Within PET-MAD-S 1.6 (machine-learned potential), Y4Rh3Pt (space group P4/mmm) (+2% biaxial strain in the (110) plane) is found to have a cell volume per atom of 20.7 Å³/atom.
Si2 Sr3 Zn4 (space group C2/m, #12) (P = 3 GPa) was studied in PET-OMat-S (machine-learned potential), where its cell volume per atom equals 23.2 Å³/atom.
Within DFT-HSE06, As3 Cd2 Cs1 Mg2 (space group P4mm, #99) is found to have a cell volume per atom of 27.7 Å³/atom.
Within DFT (LDA), Al1 Fe1 Mn1 Ru1 (space group F-43m, #216) (remark: not the ground state) is found to have a cell volume per atom of 11.7 Å³/atom.
Within r²SCAN+D3(BJ), beta-As2Te3 (space group R-3m) (+2.4% uniaxial strain along [0001]) is found to have a cell volume per atom of 28.4 Å³/atom. When unstrained As2Te3 (C2/m) is measured, the volume is 28.45 Å³/atom (diffraction).
Within HSE06+D3, Xe (space group Fm-3m, #225) (P = 4 GPa) is found to have a cell volume per atom of 43.0 Å³/atom.
Within DFT-PBEsol, Nb4 Rh5 V1 (space group P4/mmm, #123) (ε_biax = -1.5% in the (001) plane) is found to have a cell volume per atom of 14.7 Å³/atom.
Within DFT-r2SCAN, Fe3 Sn1 (space group Pm-3n, #223) is found to have a cell volume per atom of 14.2 Å³/atom. In the lab, Fe3 Sn1 (P63/mmc) shows a volume of 13.98 Å³/atom (diffraction).
Within DFT (LDA), Co1 Fe4 Ni1 Pd2 (space group I4/mmm, #139) (ε_biax = +1.2% in the (001) plane) is found to have a cell volume per atom of 11.7 Å³/atom.
Within MACE-MPA-0 (machine-learned potential), O3 Sb1 Sr1 (space group C2/m, #12) is found to have a cell volume per atom of 14.8 Å³/atom.
Within PET-OMat-S (machine-learned potential), Co4 Pt2 Ta1 Ti1 (space group Pmm2, #25) is found to have a cell volume per atom of 13.2 Å³/atom.
Cd1 Pb2 S1 Se2 (space group I4mm, #107) (ε_biax = +0.8% in the (001) plane) was studied in DFT-PBEsol, where its cell volume per atom equals 25.8 Å³/atom.
Within DFT-r2SCAN, C1 Ti6 Zn2 (space group Fm-3m, #225) is found to have a cell volume per atom of 15.2 Å³/atom.
Within DFT-PBEsol, Y3Mn3Zn2N2 (space group R-3m) is found to have a cell volume per atom of 15.9 Å³/atom.
Within DFT-PBEsol, Ag2 Al1 Ti1 (space group Fm-3m, #225) is found to have a cell volume per atom of 16.1 Å³/atom.
Within r²SCAN+D3(BJ), ZrTaNbWS8 (space group Cm) is found to have a cell volume per atom of 19.8 Å³/atom.
Within DFT-PBEsol, Ag1 Sb1 Sn2 (space group R-3m, #166) (ε_biax = -1.5% in the (0001) plane) is found to have a cell volume per atom of 25.3 Å³/atom.
Within DFT-PBEsol, Nb3 Ru5 Ti2 (space group P4/mmm, #123) is found to have a cell volume per atom of 14.9 Å³/atom.
Y3AlO6 (space group R3) (at 12 GPa) was studied in DFT-r2SCAN, where its cell volume per atom equals 11.7 Å³/atom.
Al1 B8 In1 P6 Sb4 (space group Pm, #6) (ε_[010] = +1%, uniaxial) was studied in PET-OMat-S (machine-learned potential), where its cell volume per atom equals 16.6 Å³/atom.
AlAgF6 (space group R-3) was studied in WC, where its cell volume per atom equals 11.7 Å³/atom.
SnC (space group P63mc) (+0.8% uniaxial strain along [11-20]) was studied in DFT-PBEsol, where its cell volume per atom equals 15.9 Å³/atom.
Within SG4, cubic SrSnO3 (ε_biax = +3% in the (111) plane) is found to have a cell volume per atom of 14.0 Å³/atom. As measured, unstrained SrSnO3 (Pnma) has a volume of 13.13 Å³/atom (diffraction).
W (space group Fd-3m, #227) (ε_biax = +0.75% in the (001) plane) was studied in DFT-PBEsol, where its cell volume per atom equals 16.4 Å³/atom. As measured, unstrained W (Im-3m) has a volume of 15.85 Å³/atom (diffraction).